1. Fe4Ni3 in P-1: phonons alone in PBEsol, with the spins held in order, at 300 K electron MFP for e-ph scattering ℓ_e-ph(300 K) 35.4 nm, intrinsic (phonon-limited) resistivity ρ at 300 K 4.62 micro-ohm cm
2. Gd-Ru-Sn compound GdRuSn in P4/nmm, #129: phonons alone in PBEsol, with the spins held in order, at 300 K electron MFP for e-ph scattering ℓ_e-ph(300 K) 3.5 nm, intrinsic (phonon-limited) resistivity ρ at 300 K 73.81 micro-ohm cm
3. Mn₅Ga₂Si (manganese gallium silicide) in I4/mmm, #139: phonons alone in PBEsol, with the spins held in order, at 300 K electron MFP for e-ph scattering ℓ_e-ph(300 K) 8.5 nm, intrinsic (phonon-limited) resistivity ρ at 300 K 25.04 micro-ohm cm
4. Y-Mn-Ni compound Y₃MnNi₈ in R3m, #160: phonons alone in PBEsol, with the spins held in order, at 300 K electron MFP for e-ph scattering ℓ_e-ph(300 K) 6.7 nm, intrinsic (phonon-limited) resistivity ρ at 300 K 33.99 micro-ohm cm
5. LaMn₂Ge₂ (lanthanum manganese germanide) in I4/mmm, #139: phonons alone in PBEsol, with the spins held in order, at 300 K (remark: relaxed again to a volume 9% smaller than its try's) electron MFP for e-ph scattering ℓ_e-ph(300 K) 1.7 nm, intrinsic (phonon-limited) resistivity ρ at 300 K 201.26 micro-ohm cm
6. Sc2Fe3Si in P63/mmc: phonons alone in PBEsol, with the spins held in order, at 300 K electron MFP for e-ph scattering ℓ_e-ph(300 K) 5.4 nm, intrinsic (phonon-limited) resistivity ρ at 300 K 66.49 micro-ohm cm
7. Mn-Rh compound MnRh in Pm-3m, #221: phonons alone in PBEsol, with the spins held in order, at 300 K electron MFP for e-ph scattering ℓ_e-ph(300 K) 27.9 nm, intrinsic (phonon-limited) resistivity ρ at 300 K 6.60 micro-ohm cm
8. V-Fe-Co compound VFe₄Co in P4/mmm, #123: phonons alone in PBEsol, with the spins held in order, at 300 K electron MFP for e-ph scattering ℓ_e-ph(300 K) 17.0 nm, intrinsic (phonon-limited) resistivity ρ at 300 K 12.51 micro-ohm cm
9. Fe14CoAl in Cmmm: phonons alone in PBEsol, with the spins held in order, at 300 K electron MFP for e-ph scattering ℓ_e-ph(300 K) 6.7 nm, intrinsic (phonon-limited) resistivity ρ at 300 K 20.75 micro-ohm cm
10. inverse Heusler Fe₂CoSi in F-43m, #216: phonons alone in PBEsol, with the spins held in order, at 300 K electron MFP for e-ph scattering ℓ_e-ph(300 K) 15.49 nm, intrinsic (phonon-limited) resistivity ρ at 300 K 10.27 micro-ohm cm
11. Mn-Pd-Zn compound Mn₂Pd₅Zn in Pbam, #55: phonons alone in PBEsol, with the spins held in order, at 300 K electron MFP for e-ph scattering ℓ_e-ph(300 K) 42.6 nm, intrinsic (phonon-limited) resistivity ρ at 300 K 5.15 micro-ohm cm
12. MgMnGe in P4/nmm: phonons alone in PBEsol, with the spins held in order, at 300 K electron MFP for e-ph scattering ℓ_e-ph(300 K) 3.4 nm, intrinsic (phonon-limited) resistivity ρ at 300 K 88.77 micro-ohm cm
13. Fe₂AlB₂ (iron aluminum boride) in Cmmm, #65: phonons alone in PBEsol, with the spins held in order, at 300 K electron MFP for e-ph scattering ℓ_e-ph(300 K) 5.8 nm, intrinsic (phonon-limited) resistivity ρ at 300 K 31.79 micro-ohm cm [experiment: resistivity = 230 μΩ cm (polycrystal, 295 K)]
14. Sr₂MnZn₂As₂O₂ in I4/mmm, #139: phonons alone in PBEsol, with the spins held in order, at 300 K electron MFP for e-ph scattering ℓ_e-ph(300 K) 9.3 nm, intrinsic (phonon-limited) resistivity ρ at 300 K 83.86 micro-ohm cm
15. Mg-Mn-Pd compound Mg₂MnPd₅ in Pbam, #55: phonons alone in PBEsol, with the spins held in order, at 300 K electron MFP for e-ph scattering ℓ_e-ph(300 K) 18.3 nm, intrinsic (phonon-limited) resistivity ρ at 300 K 10.36 micro-ohm cm
16. Fe₃B₂ (iron boride) in P4/mbm, #127: phonons alone in PBEsol, with the spins held in order, at 300 K electron MFP for e-ph scattering ℓ_e-ph(300 K) 3.2 nm, intrinsic (phonon-limited) resistivity ρ at 300 K 34.28 micro-ohm cm
17. MnFeB₂ (manganese iron boride) in Amm2, #38: phonons alone in PBEsol, with the spins held in order, at 300 K electron MFP for e-ph scattering ℓ_e-ph(300 K) 7.3 nm, intrinsic (phonon-limited) resistivity ρ at 300 K 21.92 micro-ohm cm
18. MnCoB₃ (manganese cobalt boride) in Cmcm, #63: phonons alone in PBEsol, with the spins held in order, at 300 K electron MFP for e-ph scattering ℓ_e-ph(300 K) 3.0 nm, intrinsic (phonon-limited) resistivity ρ at 300 K 63.21 micro-ohm cm
19. Y-Co-Ni compound YCo₃Ni₂ in P6/mmm, #191: phonons alone in PBEsol, with the spins held in order, at 300 K electron MFP for e-ph scattering ℓ_e-ph(300 K) 15.0 nm, intrinsic (phonon-limited) resistivity ρ at 300 K 14.31 micro-ohm cm
20. Co3Ga in P63/mmc: phonons alone in PBEsol, with the spins held in order, at 300 K electron MFP for e-ph scattering ℓ_e-ph(300 K) 18.9 nm, intrinsic (phonon-limited) resistivity ρ at 300 K 12.19 micro-ohm cm
21. Fe-Sn compound Fe₃Sn₄ in C2/m, #12: phonons alone in PBEsol, with the spins held in order, at 300 K electron MFP for e-ph scattering ℓ_e-ph(300 K) 3.3 nm, intrinsic (phonon-limited) resistivity ρ at 300 K 68.56 micro-ohm cm
22. Mn₃Sn₂Ge (manganese tin germanide) in P6/mmm, #191: phonons alone in PBEsol, with the spins held in order, at 300 K electron MFP for e-ph scattering ℓ_e-ph(300 K) 16.2 nm, intrinsic (phonon-limited) resistivity ρ at 300 K 11.22 micro-ohm cm
23. GdZn in Pm-3m: phonons alone in PBEsol, with the spins held in order, at 300 K electron MFP for e-ph scattering ℓ_e-ph(300 K) 5.3 nm, intrinsic (phonon-limited) resistivity ρ at 300 K 31.01 micro-ohm cm
24. MnCoP in Pnma: phonons alone in PBEsol, with the spins held in order, at 300 K electron MFP for e-ph scattering ℓ_e-ph(300 K) 6.4 nm, intrinsic (phonon-limited) resistivity ρ at 300 K 56.16 micro-ohm cm